Calculated properties

## Li2CN2 (lithium carbodiimide) in I4/mmm
DFT (PBE) results
B_0: 49 GPa

## Cs2BaOsO6 in Fm-3m
r2SCAN meta-GGA results
atomic volume: 18.3 Å^3/atom

## SrPdBi in F-43m
r2SCAN+rVV10 results
ΔH_f: -0.69 eV/atom

## Ca3Ti4F22 in P1
a learned potential, on a structure that the potential relaxed and DFT didn't results
volume after relaxation with a machine-learning interatomic potential instead of DFT: 14.94 Å^3/atom
MLFF formation energy E_form of the MLFF-optimised structure without DFT re-optimisation: -3.703 eV/atom
MLIP energy above competing phases (MLIP-relaxed structure, no DFT relaxation): 52 meV/atom

## Ca4Bi2N in I4/mmm
DFT (PBE) results
net magnetization: 0.00 Bohr magnetons per atom

## Ta2Os4BeSi in P4/mmm
r2SCAN meta-GGA results
net magnetization: 0.00 Bohr magnetons per atom

## Li3Hg in P4122
r2SCAN meta-GGA results
net magnetization: 0.00 Bohr magnetons per atom

## HgCrF6 in R-3
DFT (PBE) results
ΔH_f: -2.07 eV/atom

## antifluorite potassium hexabromorhenate(IV) in Fm-3m
HSE06+D3 results
atomic volume: 29.6 Å^3/atom
measured: volume 31.65 Å³/atom (diffraction)

## TlAcO3 in Pnma
r2SCAN meta-GGA results
atomic volume: 15.9 Å^3/atom

## Nb6Rh in Cmmm
DFT (PBE) results
ΔH_f: -0.03 eV/atom

## RuPd2 in P-3m1
DFT-LDA results
atomic volume: 13.8 Å^3/atom